DFT results

Within OFR2, Pt4RhV3 [Amm2, no. 38] is found to have a calculated VBM–CBM gap of 0.00 eV.
Within rev-vdW-DF2, F8HfSn2 [C2/m, no. 12] (+1.5% equibiaxial strain in (001), other strain components zero) is found to have a calculated VBM–CBM gap of 4.04 eV.
As8Ga3In5 [C2/m, no. 12] was studied in HSE12s, where its calculated VBM–CBM gap equals 0.00 eV.
Within PBEsol, GePtSm [Cmcm, no. 63] is found to have a calculated VBM–CBM gap of 0.00 eV.
Within HSE06, BiCdPbSb [I212121, no. 24] is found to have a calculated VBM–CBM gap of 0.00 eV.
C2N4Ti3Zr3 [Pmm2, no. 25] (+2.4% strain along the [010] axis, no transverse cell relaxation) was studied in r2SCAN, where its calculated VBM–CBM gap equals 0.00 eV.
Within GW (G0W0 from HSE06), C6H8Al2O4 [P-1] (+2% uniaxial strain along [001], other dimensions held) is found to have a calculated VBM–CBM gap of 5.24 eV.
AgCu4Ga2LiS8 [Amm2, no. 38] (+2% equibiaxial strain in (010), other strain components zero) was studied in PBEsol, where its calculated VBM–CBM gap equals 0.00 eV.
Rb2S4SeTe [P1, no. 1] (-2.4% axial strain in the [001] direction) was studied in PBEsol, where its calculated VBM–CBM gap equals 1.30 eV.
Within HSE06, O4PtSe [Cmcm, no. 63] (P = 7.5 GPa) is found to have a calculated VBM–CBM gap of 1.93 eV.
Within OFR2, Au4Ca5Ga [P4/mmm, no. 123] is found to have a calculated VBM–CBM gap of 0.00 eV.
F11La7O5 [C2, no. 5] was studied in vdW-DF2, where its calculated VBM–CBM gap equals 4.73 eV.
Within LDA, Na5HF4 [C2/m] is found to have a calculated VBM–CBM gap of 3.83 eV.
GaNTi2 [P63/mmc, no. 194] (+1.5% axial strain in the [0001] direction) was studied in r2SCAN+D3(BJ), where its calculated VBM–CBM gap equals 0.00 eV.
Ag4Pt4ScY3 [Cm, no. 8] (+1.2% axial strain in the [100] direction) was studied in r2SCAN+SOC, where its calculated VBM–CBM gap equals 0.00 eV.
Within r2SCAN+D3(BJ), chrysene (C18H12) is found to have a calculated VBM–CBM gap of 2.53 eV. In the lab, it shows an optical gap of 3.3 eV (20 K, transmission EELS).
Within HSE06, BiAs2InSe2Te4 [Pm] is found to have a calculated VBM–CBM gap of 0.48 eV.
RaAs2O6 [P-31m] (+1.6% uniaxial strain along [1-100]) was studied in HSE06, where its calculated VBM–CBM gap equals 5.06 eV.
Within HSE06, C4Ca3Co [C2/m, no. 12] is found to have a calculated VBM–CBM gap of 0.00 eV.
Within HSE06, CuSiZr [P63/mmc, no. 194] is found to have a calculated VBM–CBM gap of 0.00 eV.
Within TASK, CoNb6 [I4/mmm, no. 139] (+0.75% axial strain in the [001] direction) is found to have a calculated VBM–CBM gap of 0.00 eV.
Within RS-DDH, PtSSe3Zr [Pm, no. 6] is found to have a calculated VBM–CBM gap of 0.75 eV.
La2MoO6 [Ccce, no. 68] was studied in HSE06, where its calculated VBM–CBM gap equals 3.94 eV. When La2MoO6 (I-42m) is measured, the band gap is 3.65 eV (powder, absorption edge from reflection spectrum).
Li3Mg [Pm-3m, no. 221] (at the lattice parameters of MgGa3) was studied in HSE06, where its calculated VBM–CBM gap equals 0.00 eV.
C30H12O4 [P-1] (at 6 GPa) was studied in SCC-DFTB+LJ (tight binding), where its calculated VBM–CBM gap equals 1.50 eV. When C30H12O4 (P-1) is measured, the optical gap is 2.2 eV (film, UV-vis absorption onset).
Within HSE12, ZrCuSiP [P4/nmm] is found to have a calculated VBM–CBM gap of 0.00 eV.
CaGa2YZn2 [P-3m1, no. 164] was studied in HSE06, where its calculated VBM–CBM gap equals 0.00 eV.
Within AM05, Cr5V3 [Im-3m, no. 229] is found to have a calculated VBM–CBM gap of 0.00 eV.
Within vdW-DF-cx, Al3As5Ga4N2 [R3m, no. 160] is found to have a calculated VBM–CBM gap of 0.00 eV.
AgCu21Ir2 [P2/m, no. 10] was studied in PBEsol, where its calculated VBM–CBM gap equals 0.00 eV.
Within HISS+SOC, AtBr2Cl [Cmc21, no. 36] is found to have a calculated VBM–CBM gap of 2.54 eV.
GaSbSe [Cm, no. 8] was studied in SCAN0, where its calculated VBM–CBM gap equals 2.49 eV.